{"formula": "monoclinic Bi4S3Te3", "sg": "C2/m", "case": "2D sheet, 2 layers", "xc": "r2SCAN+rVV10", "calculated minimum direct band gap [eV]": 0.287, "measured": "bulk Bi2Te1.5S1.5 (alloy, R-3m): band gap = 0.2 eV (ARPES at 10-80 K)"}
{"formula": "orthorhombic In2AlP3(010)", "sg": "Imm2", "case": "12.2 Å film", "xc": "PBE+D3(BJ)", "calculated minimum direct band gap [eV]": 1.663}